* orthorhombic Ni5Ta (Cmmm): MS-B86bl V/N 11 Å³/atom
* rhombohedral Al3In2P2Sb3 (R3m), at 2 GPa: DFT-HSE06 V/N 27 Å³/atom
* tetragonal Li6S2Se (I4/mmm), +1.5% biaxial strain in the (001) plane: optB88-vdW V/N 17 Å³/atom
* B4N3P (P3m1): DFT-PBEsol V/N 7 Å³/atom
* HgGaAlTe3Se (P1): PBEsol+D3(BJ) V/N 28 Å³/atom
* tetragonal Sb4BNAs4 (I-4): SG4 V/N 21 Å³/atom
* trigonal AlYO3 (P3m1), -1% biaxial strain in the (0001) plane: DFT-PBEsol V/N 12 Å³/atom [experimental value: unstrained AlYO3 (P63/mmc): volume = 12.34 Å³/atom (diffraction)]
* tetragonal BeMg3N2O (P4/mmm): DFT (LDA) V/N 10 Å³/atom
* zinc-blende SiGe (F-43m), +2.4% biaxial strain in the (111) plane: LC-ωPBE V/N 21 Å³/atom
* trigonal YSi2Ge2 (P-3m1): DFT-PBEsol V/N 20 Å³/atom
* rhombohedral Sn3H12GaN (R3m): PET-MAD-S 1.6+D3(BJ) (machine-learned potential) V/N 15 Å³/atom
* Sc2NiAs (Amm2), -3% biaxial strain in the (001) plane: DFT (LDA) V/N 16 Å³/atom